Formula  Space group  Case  Theory  Remark  Result  lab value
Hf2ZrNbS8  P-3m1  -  r2SCAN  doubtful: it includes the strain energy of another functional's geometry  formation enthalpy -1.62 eV atom⁻¹  -
manganese diboride (MnB2)  P6/mmm  (11-20) biaxial strain, ε = -3.6%  r2SCAN  not the ground state; doubtful; without LO-TO splitting  highest-frequency Γ mode without LO–TO splitting 845 cm-1  -
HfZrGe2O8  I-4  uniaxial [110] strain of +1%, laterally clamped  PBE  -  theoretical bandgap energy 3.82 eV  -
KTO (KTaO3)  Pm-3m  pressurized to 4 GPa  PET-OMat-S (machine-learned potential)  -  volume per atom 12.8 A^3/atom  KTaO3 (Pm-3m) at ambient pressure: volume = 12.69 Å³/atom (298 K, diffraction)
CoNi4Si10  R-3m  +1.5% uniaxial strain along [0001]  LDA  -  D(E) averaged from about 0.4 eV below to about 0.4 eV above EF 0.227 states/eV per atom; strain-induced change in total energy 2.254 meV atom⁻¹; axial stress under uniaxial loading (tensile positive) 3.583 GPa  -
hafnium titanate (HfTiO4)  Pmmn  pressurized to 4 GPa  optB88-vdW  -  theoretical bandgap energy 2.24 eV  HfTiO4 (orthorhombic, Pbcn): optical gap = 3.42 eV (film, as deposited, indirect allowed transition, XPS Hf:Ti 0.48:0.52, optical absorption)
MoWS4  P-6m2  +0.8% biaxial strain in the (0001) plane  rev-vdW-DF2  doubtful  electron effective mass m* 0.69 m_e  -
Ag2ZnO2  P21/c  -  MACE-MPA-0 (machine-learned potential)  without LO-TO splitting  highest-frequency Γ mode without LO–TO splitting 544 cm-1  -
PTO (PbTiO3)  Amm2  -  GLLB-SC  -  electron effective mass m* 1.00 m_e  -
MgAg2In  Fm-3m  uniaxial [111] strain of -4.5%, laterally clamped  PBE  -  avg. NN distance rNN 2.792 Å; minimum distance from Ag to its nearest neighbors 2.784 Å; d_max from Ag to its first coordination shell 2.922 Å  -
ScCdInO4  R3m  -  SevenNet-0 (machine-learned potential)  -  formation enthalpy -2.10 eV atom⁻¹  -
LiYPCl  R3m  +2.25% biaxial strain in the (0001) plane, other dimensions held  LDA  -  electron effective mass m* 0.86 m_e  -
Mg3Mn2In  Fd-3m  -  PBE  -  net spin moment 1.15 Bohr magnetons per atom  -
Ge2NPO  Cc  +3.6% biaxial strain in the (001) plane  HSE06@PBE  -  theoretical bandgap energy 3.01 eV  -
YSc2InN4  P2/m  +2.25% biaxial strain in the (001) plane  AM05  -  theoretical direct band gap 0.655 eV  -
CoTa2O6  P42/mnm  -0.75% uniaxial strain along [100]  MACE-MPA-0 (machine-learned potential)  -  volume per atom 11.8 A^3/atom  unstrained CoTa2O6 (P42/mnm): volume = 11.43 Å³/atom (diffraction)
MnFe2  Fmmm  (001) biaxial strain, ε = -3%  r2SCAN  -  theoretical bandgap energy 0.00 eV  -
TlGaTi2S6  Pmm2  -0.5% uniaxial strain along [100]  PBEsol  -  volume per atom 22.7 A^3/atom  -
fluorite-type CoSi2  Fm-3m  -4.5% biaxial strain in the (001) plane  LDA  -  theoretical bandgap energy 0.00 eV  -
zinc-blende gallium(III) arsenide  F-43m  (110) biaxial strain, ε = -2%  PBE+D3  -  frequency of the lowest Γ-point optical mode (negative values denote imaginary frequencies) 269.8 cm-1  -
Hf3Zr4Si  Pmm2  -  r2SCAN+rVV10  -  D(E) averaged from about 0.2 eV below to about 0.2 eV above EF 0.933 states/eV per atom  -
Na2BiSbO6  R3  (0001) biaxial strain, ε = +1%  SCAN  -  strain-induced change in total energy 2.046 meV atom⁻¹; mean in-plane stress (negative in compression) 2.575 GPa  -
CSi7  Pmm2  at 2 GPa  GFN1-xTB (tight binding)  -  volume per atom 18.5 A^3/atom  -
Al2PAs  P3m1  uniaxial [0001] strain of -2.4%, laterally clamped  GW (G0W0@PBE)  -  theoretical bandgap energy 2.35 eV  -